MACE-MPA-0 (machine-learned potential) predicts that AgCu4Al3 in P3m1, #156 has a formation energy of 0.00 eV per atom.
PBEsol+SOC gives TiHfZr2 in P4/mmm, #123 a density of states within about 0.2 eV of the Fermi level of 1.573 states/eV per atom and a mean Fermi velocity of 3.736 10⁵ m/s.
PBEsol predicts that Ta3Fe in P4/mmm, #123 (remark: without LO-TO splitting) has a highest zone-center phonon of 238 cm⁻¹.
SevenNet-l3i5 (machine-learned potential) gives PtIrGe2 in Pmc21, #26 a lowest optical phonon at the zone centre (negative if imaginary) of 39.79 cm⁻¹.
LDA gives ZrCoPtZn in F-43m, #216 a magnetic moment of 0.18 μB per atom.
MACE-MPA-0 (machine-learned potential) gives Ag2CuSi in P4/mmm, #123 a volume of 15.6 Å³ per atom.
r²SCAN predicts that Ni5Si in C2/m, #12 (remark: doubtful) has a volume of 10.4 Å³ per atom.
r²SCAN gives MgCa2F6 in P-31m, #162 (+3% uniaxial strain along [0001], other dimensions held) a calculated band gap of 7.61 eV.
r²SCAN predicts that selenium trioxide in P6322, #182 has a volume of 9.2 Å³ per atom. Measurements on SeO3 (P-421c) find a volume of 15.32 Å³/atom (diffraction).
HISS predicts that Zn2SeTe in R3m, #160 has a volume of 25.5 Å³ per atom.
PBEsol gives CuSe2 in Pnnm a density of states within about 0.2 eV of the Fermi level of 0.469 states/eV per atom, a Drude plasma energy (mean over directions) of 4.848 eV and a resistivity times mean free path, ρλ (mean over directions) of 12.83 10⁻¹⁶ Ω m². As measured, CuSe2 (phase not stated) has a plasma energy of 5.4 eV (approximate, free-carrier part with interband transitions removed, reflectivity Drude-oscillator fit).
B1WC predicts that L-antimony(III) oxyfluoride has a calculated band gap of 4.19 eV.
HISS gives potassium selenate in I4/mmm, #139 a calculated band gap of 2.52 eV.
PBEsol predicts that BaSrMg4 in F-43m, #216 has a phonon-limited resistivity at 300 K of 38.9 μΩ cm.
r2SCAN+rVV10 gives CaSnSeO6 in P312, #149 a formation energy of -1.75 eV per atom.
r²SCAN predicts that BaCaAg2As2 in P-3m1, #164 (-1% biaxial strain in the (11-20) plane) has a calculated band gap of 0.27 eV.